Computed values

Calculations on Li2 Sc1 Ta1 [Pmm2, no. 25] (+1.5% axial strain in the [100] direction) with PET-MAD-S 1.6 (machine-learned potential) yield a volume of 19.0 Å3/atom. With DFT-PBEsol, we obtain for pyrite-type TiO2 (P = 3 GPa) a computed bandgap of 1.43 eV. Experiment gives TiO2 (phase not stated) at ambient pressure a band gap of 3.2 eV. Calculations on Ge1 Ta1 [P63/mmc, no. 194] with DFT-PBEsol yield a DOS near EF (about ±0.2 eV) of 0.818 states/eV per atom and a Fermi velocity averaged over the Fermi surface of 4.214 10⁵ m/s. With rev-vdW-DF2, we obtain for Bi2 Pb2 Te5 [R3m, no. 160] a ρ of 7.642 g/cm3, a mean nearest-neighbour distance of 3.099 Å, a length of lattice vector a of 4.462 Å, a lattice constant c of 55.58 Å and a mean Pb-site bond distance (CN = 3) of 3.067 Å. As measured, Bi2 Pb2 Te5 (Pb2Bi2Se5 type, P-3m1) has a density of 8.1 g/cm³ (film, from lattice parameters, electron diffraction). Calculations on Al5P3As2 [I-4m2] (-2.25% biaxial strain in the (110) plane, other dimensions held) with DFT-PBEsol yield a ΔE vs. the undeformed cell of 12.80 meV per atom and an avg. in-plane stress (+ = tension) of -4.464 GPa. Calculations on Ge4 Sn1 Te5 [R3m, no. 160] with rSCAN yield a volume of 29.2 Å3/atom. With DFT (r2SCAN), we obtain for fluorite-type CoSi2 [Fm-3m] (+0.5% uniaxial strain along [111]) (remark: without LO-TO splitting) a highest Γ-point phonon frequency of 348 1/cm. With rigid-ion Morse (force field), we obtain for rock-salt ZnO (remark: without LO-TO splitting) a highest Γ-point phonon frequency of 332 1/cm. Experimentally, ZnO (P63mc) has a highest zone-centre phonon of 552 cm⁻¹ (the silent B1 mode, at 10 K, by inelastic neutron scattering, on a single crystal). With DFT-PBEsol, we obtain for HgZnTe2 [R3m] (+3% biaxial strain in the (0001) plane, other dimensions held) a computed bandgap of 0.00 eV. Calculations on Fe1 Pd2 Pt1 [Fmmm, no. 69] (collinear AFM, moments changing sign from one (001) plane to the next) with DFT (r2SCAN) yield a net magnetization of 0.00 Bohr magnetons per atom. With DFT (r2SCAN), we obtain for As1 Ga1 Mg3 [Pm-3m, no. 221] a computed bandgap of 0.00 eV. Calculations on GeHf2C2Sn [P3m1] with PET-MAD-S 1.6 (machine-learned potential) yield a heat of formation of 0.08 eV atom⁻¹.